First-principles data

Calculations on ordered W$_{0.25}$Mo$_{0.75}$Te$_2$ (space group Pmm2, #25) with HSE06@PBE yield a theoretical direct band gap of 1.214 eV.

In the lab, Ni (Fm-3m) shows a saturation moment per atom of 0.6 μB (bulk value). Calculations on Ni (space group Fm-3m) with PBE yield a magnetization M of 0.7 μB/atom.

With PBEsol, we obtain for ordered Cd$_{0.375}$Zn$_{0.625}$O (space group Pm, #6) (remark: doubtful: it includes the strain energy of another functional's geometry) a formation enthalpy of -1.3 eV atom⁻¹.

Calculations on ordered Mg$_{0.5}$Cd$_{0.5}$Te (space group R3m, #160) ((0001) in-plane biaxial strain of +1.5%) with PBEsol yield a lattice strain Δd/d$_0$ of the (0001) planes of -1.275 %.

As measured, unstrained MnZn3 (ε', Ni3Sn type, P63/mmc) has a = 2.75 Å (hcp subcell, metastable quenched phase). Calculations on intermetallic MnZn$_3$ (space group P6$_3$/mmc, #194) (under uniaxial strain of +1% in the [1-100] direction) with PBEsol yield a cell parameter a of 5.390 Å, a c-axis length of 4.257 Å, a crystal density of 7.843 g/cm3, an average nearest-neighbour interatomic distance of 2.623 Å, a shortest Mn–X distance (X in the first shell) of 2.620 Å and a distance from Mn to its farthest first-shell neighbor of 2.701 Å.

Calculations on intermetallic Ni$_2$MnIn (space group Fm-3m, #225) with r2SCAN (remark: without LO-TO splitting) yield a highest Γ-point phonon frequency of 227 1/cm.

Calculations on SiGe (space group Pmma) with GFN1-xTB (tight binding) yield a volume of 23 A^3/atom.

Calculations on HfZrN2 (space group P4/mmm) (at 6 GPa) with PBEsol yield a volume of 11 A^3/atom.

With PBE, we obtain for a 2D form of TaSTe (under an in-plane biaxial strain of +1%) an average DOS within approximately ±0.2 eV of the Fermi level of 0.771 states/eV per atom, an elastic strain energy of 1.831 meV/atom and a mean normal membrane stress (tension positive) of 0.901 N/m.

Calculations on barium strontium zirconium sulfide (BaSrZr$_2$S$_6$) (space group P-6m2, #187) (pressure: 2 GPa) with PET-OMat-S (machine-learned potential) yield a volume of 24 A^3/atom.

Calculations on BaCaTi2O6 (space group P4mm) with PBE yield a lowest zone-center optical phonon frequency (negative if imaginary) of 72.17 1/cm, a mean high-frequency relative permittivity of 5.458, a zero-frequency electronic refractive index (directional average) of 2.336 and a refractive index difference n$_e$ − n$_o$ of -0.184.

Experimentally, CeNiSn (Pnma) at ambient pressure has a volume of 21.77 Å³/atom (diffraction). Calculations on intermetallic CeNiSn (space group P6$_3$/mmc, #194) (pressure: 1 GPa) with PBEsol yield a volume of 21 A^3/atom.

Calculations on SnIn$_2$Se$_2$Te$_2$ (space group R3m, #160) with rev-vdW-DF2 yield a volume of 28 A^3/atom.

Calculations on magnesium thallium aluminum chloride (Mg$_2$TlAlCl$_8$) (space group Cmmm, #65) (pressure: 0.5 GPa) with PBE+D3 yield a theoretical direct band gap of 2.631 eV.

As measured, Ni2Ge (Pnma) has a formation enthalpy of -110.1 kJ/mol, or -0.3804 eV/atom. With rev-vdW-DF2, we obtain for Ni2Ge (space group P63/mmc) (remark: doubtful: it includes the strain energy of another functional's geometry) a formation enthalpy of -0.3 eV atom⁻¹.

Calculations on lead hafnium titanium oxide (Pb$_2$HfTiO$_6$) (space group Fm-3m, #225) (under uniaxial strain of -1.2% in the [110] direction) with r2SCAN yield a crystal density of 9.409 g/cm3, an average nearest-neighbour interatomic distance of 2.137 Å, a shortest Pb–X distance (X in the first shell) of 2.793 Å, a distance from Pb to its farthest first-shell neighbor of 2.900 Å and an average Poisson strain of 0.410 %.

Calculations on Ga$_2$CS (space group P3m1, #156) ((0001) in-plane biaxial strain of +3%) with r2SCAN yield a theoretical direct band gap of 1.484 eV.

Calculations on lead germanide (PbGe$_7$) (space group Pmm2, #25) with r2SCAN yield a cell parameter a of 4.112 Å, a unit cell dimension b of 8.262 Å, a c-axis length of 5.858 Å, a crystal density of 5.971 g/cm3, an average nearest-neighbour interatomic distance of 2.493 Å and a shortest Ge–X distance (X in the first shell) of 2.447 Å.

With PBEsol, we obtain for Ta3WN4 (space group Imm2) (+1% biaxial strain in the (010) plane) an average DOS within approximately ±0.2 eV of the Fermi level of 0.287 states/eV per atom, an elastic strain energy of 4.879 meV/atom and an average in-plane stress (tensile positive) of 7.473 GPa.

With rigid-ion Morse (force field), we obtain for MnZnO2 (space group Cm) (remark: doubtful) a G$_{Hill}$ of 25.45 GPa, a Young's modulus (Voigt–Reuss–Hill average) of 71.04 GPa, a highest Γ-point phonon frequency of the simulation cell of 616.9 1/cm, a Hill-averaged Poisson ratio of 0.396, a longitudinal wave speed c$_L$ in a polycrystal of 5.447 km s⁻¹ and an aggregate shear-wave velocity V$_S$ of 2.263 km s⁻¹.

With PBE, we obtain for HfGeSiN4 (space group Cm) (-1.2% biaxial strain in the (001) plane) a theoretical direct band gap of 1.663 eV.

Calculations on barium lanthanum iron oxide (BaLaFe$_2$O$_6$) (space group Fm-3m, #225) (spin-unpolarized) with optB88-vdW yield an average DOS within approximately ±0.2 eV of the Fermi level of 1.526 states/eV per atom.

Calculations on Cr3BC2 (space group P63mc) with PBE yield a formation enthalpy of 0.3 eV atom⁻¹.

Calculations on intermetallic MgPbBi$_2$ (space group P4/mmm, #123) ((001) in-plane biaxial strain of -1.2%) with LDA yield a volume of 27 A^3/atom.

Calculations on InAl$_2$N$_2$As (space group P3m1, #156) with PW91 yield a volume of 16 A^3/atom.

With PBE, we obtain for HfSi$_2$O$_6$ (space group C222, #21) (remark: doubtful) a hole effective mass m$_h$* harmonically averaged over directions of 1.982 m₀.

Calculations on Ti$_4$CN$_3$ (space group Pm-3m, #221) (pressure: 5 GPa) with PBEsol yield a volume of 9 A^3/atom.

Calculations on hafnium selenide (HfSe$_2$) (space group P6$_3$/mmc, #194) with rVV10 (remark: doubtful) yield an average DOS within approximately ±0.2 eV of the Fermi level of 0.156 states/eV per atom.

Calculations on intermetallic AgCuPdSn (space group Pm, #6) with r2SCAN yield a cell parameter a of 5.034 Å, a unit cell dimension b of 4.520 Å, a c-axis length of 5.737 Å, a crystal density of 10.09 g/cm3, an average nearest-neighbour interatomic distance of 2.748 Å and a lattice parameter β (conventional cell) of 90.23 °.

With PBEsol, we obtain for ZrGe$_3$O$_8$ (space group C222, #21) ((100) in-plane biaxial strain of -2%) a volume of 11 A^3/atom.

With optB88-vdW, we obtain for HfSnP$_2$I$_2$ (space group Pm, #6) ((100)-plane biaxial strain: -3%, cell clamped out of plane) an average DOS within approximately ±0.2 eV of the Fermi level of 0.358 states/eV per atom, an elastic strain energy of 13.97 meV/atom and an average in-plane stress (tensile positive) of -2.598 GPa.

Calculations on ordered HgSe$_{0.25}$Te$_{0.75}$ (space group R3m, #160) with PET-OMAD-S (machine-learned potential) yield a formation enthalpy of -0.1 eV atom⁻¹.